Al4N3P [Cm] by r2SCAN → crystal density 2.982 g/cm³, mean nearest-neighbour distance 1.958 angstrom, lattice parameter along the a axis 12.07 angstrom, unit-cell parameter b 3.292 angstrom, lattice parameter c 5.705 angstrom, lattice parameter β (conventional cell) 117.3 deg
Pb2LaTaO6 [R-3] by HSE06 → crystal density 8.842 g/cm³, mean nearest-neighbour distance 2.142 angstrom, lattice parameter along the a axis 6.207 angstrom, lattice parameter c 14.02 angstrom, average of the 6 shortest interatomic distances from the Pb site 2.570 angstrom
tellurium [P41] by rVV10 → crystal density 5.893 g/cm³, lattice parameter along the a axis 4.420 angstrom, lattice parameter c 7.364 angstrom; vs lab value: Te (hexagonal-rhombohedral, P3121): density = 6.25 g/cm³
chalcopyrite silver indium ditelluride by r2SCAN → crystal density 5.819 g/cm³, mean nearest-neighbour distance 2.803 angstrom, lattice parameter along the a axis 6.519 angstrom, lattice parameter c 12.84 angstrom, average of the 4 shortest interatomic distances from the Ag site 2.797 angstrom; vs lab value: density = 6.12 g/cm³ (chalcopyrite, X-ray), a = 6.467, c = 12.633 Å (diffraction)
Ti2BiSbAs2 [Cm] by r2SCAN → crystal density 7.998 g/cm³, mean nearest-neighbour distance 2.745 angstrom, mean separation ⟨d⟩ between antimony and its 5 closest neighbors 2.840 angstrom, mean separation ⟨d⟩ between arsenic and its 5 closest neighbors 2.793 angstrom
La2CdCu [P4/mmm] by r2SCAN → crystal density 6.959 g/cm³, mean nearest-neighbour distance 3.217 angstrom, lattice parameter along the a axis 3.769 angstrom, lattice parameter c 7.622 angstrom, average of the 14 shortest interatomic distances from the Cd site 3.569 angstrom
MgSnPbAs2 [Cm] by PBEsol → crystal density 6.695 g/cm³, mean nearest-neighbour distance 2.768 angstrom, mean separation ⟨d⟩ between tin and its 3 closest neighbors 2.753 angstrom, mean separation ⟨d⟩ between lead and its 3 closest neighbors 2.851 angstrom
Sr4AsI5 [C2/m] by HSE06 → crystal density 4.095 g/cm³, mean nearest-neighbour distance 3.219 angstrom, lattice parameter along the a axis 20.45 angstrom, unit-cell parameter b 4.681 angstrom, lattice parameter c 9.260 angstrom, lattice parameter β (conventional cell) 104.1 deg
Ba2ZnO3 [Cmc21] by PBEsol → crystal density 6.059 g/cm³, mean nearest-neighbour distance 2.154 angstrom, lattice parameter along the a axis 12.38 angstrom, unit-cell parameter b 5.894 angstrom, lattice parameter c 5.828 angstrom, average of the 5 shortest interatomic distances from the Ba site 2.671 angstrom
LaNiIn2Si [Imm2] by r2SCAN → crystal density 7.081 g/cm³, mean nearest-neighbour distance 2.665 angstrom, lattice parameter along the a axis 4.227 angstrom, unit-cell parameter b 4.375 angstrom, lattice parameter c 11.54 angstrom, average of the 10 shortest interatomic distances from the Ni site 2.921 angstrom
MnGe4SSe4 [R3m] by PBEsol (remark: not the ground state) → crystal density 5.595 g/cm³, mean nearest-neighbour distance 2.679 angstrom, lattice parameter along the a axis 3.873 angstrom, lattice parameter c 47.53 angstrom, average of the 3 shortest interatomic distances from the Mn site 2.524 angstrom
Au2CdSiSe3Te [Cm] by HSE06 → crystal density 7.012 g/cm³, mean nearest-neighbour distance 2.434 angstrom, lattice parameter along the a axis 8.581 angstrom, unit-cell parameter b 8.405 angstrom, lattice parameter c 7.232 angstrom, lattice parameter β (conventional cell) 125.3 deg
Ti3Ge5As [C2] by r2SCAN → crystal density 6.803 g/cm³, mean nearest-neighbour distance 2.636 angstrom, lattice parameter along the a axis 4.923 angstrom, unit-cell parameter b 8.538 angstrom, lattice parameter c 6.756 angstrom, lattice parameter β (conventional cell) 90.39 deg
YTi3Al8 [R3m] by r2SCAN → crystal density 3.659 g/cm³, mean nearest-neighbour distance 2.730 angstrom, lattice parameter along the a axis 5.228 angstrom, lattice parameter c 25.79 angstrom, average of the 16 shortest interatomic distances from the Ti site 3.094 angstrom
Y2H2SOSe2 [Pm] by r2SCAN → crystal density 4.238 g/cm³, mean nearest-neighbour distance 1.932 angstrom, lattice parameter along the a axis 5.691 angstrom, unit-cell parameter b 4.073 angstrom, lattice parameter c 6.981 angstrom, lattice parameter β (conventional cell) 110.9 deg
NiGaAs [P4/nmm] by r2SCAN → crystal density 7.440 g/cm³, mean nearest-neighbour distance 2.501 angstrom, lattice parameter along the a axis 4.091 angstrom, lattice parameter c 5.423 angstrom, average of the 10 shortest interatomic distances from the Ga site 2.710 angstrom